Calculated properties

Within PBE, Mg5B14 (P6/mmm) is found to have a magnetic moment per atom of 0.00 μB per atom.

Within r2SCAN, 12R-Ba4Mn3NbO12 is found to have a magnetic moment per atom of 0.50 μB per atom.

Within r2SCAN+rVV10, InI (Cmcm) is found to have a magnetic moment per atom of 0.00 μB per atom.

Within r2SCAN+rVV10, VSe4 (C2/c) is found to have a magnetic moment per atom of 0.00 μB per atom.

Within r2SCAN, TiMnCuBe3 (R3m) is found to have a magnetic moment per atom of 0.00 μB per atom.

Within PBEsol, LuO(OH) (Pnma) is found to have a magnetic moment per atom of 0.00 μB per atom.

Within r2SCAN, Y2Fe12Co5 (R-3m) is found to have a magnetic moment per atom of 2.08 μB per atom.

InAl4As5 (Cc) was studied in r2SCAN+rVV10, where its magnetic moment per atom equals 0.00 μB per atom.

Within PBE, Ca6Pt3Ge (P63mc) is found to have a magnetic moment per atom of 0.00 μB per atom.

Within PBEsol, Co5Ru13H2 (P3m1) (remark: the magnetic order is undecided) is found to have a magnetic moment per atom of 0.36 μB per atom.

Within r2SCAN+U, LiVSiO4 (Cmcm) is found to have a magnetic moment per atom of 0.00 μB per atom.

Within r2SCAN, LaCoOs3B4 (P-1) is found to have a magnetic moment per atom of 0.00 μB per atom.

ThPuTe2 (Fm-3m) was studied in r2SCAN (remark: the magnetic order is undecided), where its magnetic moment per atom equals 0.00 μB per atom.

La3SnSe3 (R3c) was studied in r2SCAN+rVV10, where its magnetic moment per atom equals 0.00 μB per atom.

ScPtGe (F-43m) was studied in r2SCAN, where its magnetic moment per atom equals 0.00 μB per atom.

Within r2SCAN, BaCeO3 (Cmcm) is found to have a magnetic moment per atom of 0.00 μB per atom.

Ti4PdCd (P4/mmm) was studied in r2SCAN, where its magnetic moment per atom equals 0.00 μB per atom.

RbI (F-43m) was studied in rev-vdW-DF2, where its magnetic moment per atom equals 0.00 μB per atom.

Lu2CdTe4 (Fd-3m) was studied in r2SCAN+rVV10, where its magnetic moment per atom equals 0.00 μB per atom.

Within r2SCAN, KCuH4 (I4/mcm) is found to have a magnetic moment per atom of 0.00 μB per atom.

AgCuMnTe2 (Cc) was studied in r2SCANh, where its magnetic moment per atom equals 0.00 μB per atom.

Within r2SCAN+U, Cs2Ni2(TeO3)3 (R3m) is found to have a magnetic moment per atom of 0.00 μB per atom.

MgAl2S4 (R3m) was studied in r2SCAN+rVV10, where its magnetic moment per atom equals 0.00 μB per atom.

Within r2SCAN, Hf2AlH (I4/mcm) is found to have a magnetic moment per atom of 0.00 μB per atom.

Within r2SCAN+rVV10, La2Cr2O5N (P1) is found to have a magnetic moment per atom of 0.20 μB per atom.

Within r2SCAN+U, Bi2CoFeO6 (P2/c) is found to have a magnetic moment per atom of 0.00 μB per atom.

YCoIrB2 (F222) was studied in PBE, where its magnetic moment per atom equals 0.00 μB per atom.

Within PBE, orthorhombic MnCoGe is found to have a magnetic moment per atom of 1.24 μB per atom. Experimentally, MnCoGe (Pnma) has a saturation moment per atom of 1.387 μB (polycrystal, 5 K, SQUID magnetometry).

Within r2SCAN, RuP3 (P-1) is found to have a magnetic moment per atom of 0.00 μB per atom.

NaMn2SbTe (P4mm) was studied in r2SCAN, where its magnetic moment per atom equals 0.00 μB per atom.

Within r2SCAN+rVV10, CsCu3Se2 (P-3m1) is found to have a magnetic moment per atom of 0.00 μB per atom.

Zr2IBr3 (Cm) was studied in r2SCAN+rVV10, where its magnetic moment per atom equals 0.00 μB per atom.